## Ni2Cu5 (space group C2/m), -1% biaxial strain in the (001) plane
EAM (force field) results
average volume per atom: 11.6 Å3/atom

## RuMnAs (space group P-62m), -1% equibiaxial strain in (0001)
GGA-PBE results
average volume per atom: 14.7 Å3/atom
measured: unstrained RuMnAs (P-62m): volume 14.76 Å³/atom (diffraction)

## BN (space group P-6m2), -0.5% uniaxial strain along [11-20]
DFT-LDA results
average volume per atom: 8.4 Å3/atom
measured: unstrained BN (F-43m): volume 5.91 Å³/atom (diffraction)

## Cd₆TeS₃Se₂ (space group Cm), -1% equibiaxial strain in (001)
GGA-PBE results
average volume per atom: 28.6 Å3/atom

## LaScB2O6 (space group R-3), -1.5% uniaxial strain along [11-20]
MACE-MPA-0 (machine-learned potential) results
average volume per atom: 12.0 Å3/atom

## SnHfPb₂O₆ (space group P4/mmm), P = 5 GPa
GGA-PBEsol results
average volume per atom: 13.3 Å3/atom

## AgLa₃SiS₇ (space group P6₃)
r²SCAN results
average volume per atom: 23.1 Å3/atom
measured: volume 22.67 Å³/atom (293 K, diffraction)

## Pb₂GeSiO₈ (space group Pm)
MACE-MPA-0 (machine-learned potential) results
average volume per atom: 11.7 Å3/atom